DFT results

## tetragonal Ta3Li2 [I4/mmm, tetragonal]
LDA results
volume: 16.7 Å3/atom

## rhombohedral Mg2NF [R-3m, rhombohedral]
PBEsol results
volume: 11.1 Å3/atom
expt.: Mg2NF (I41/amd): volume 11.00 Å³/atom (diffraction)

## rhombohedral Pb3SnSe3Te [R3m, rhombohedral]
LDA results
volume: 27.9 Å3/atom

## rhombohedral Ti2CAs [R3m, rhombohedral]
PET-MAD-S 1.6 (machine-learned potential) results
volume: 13.2 Å3/atom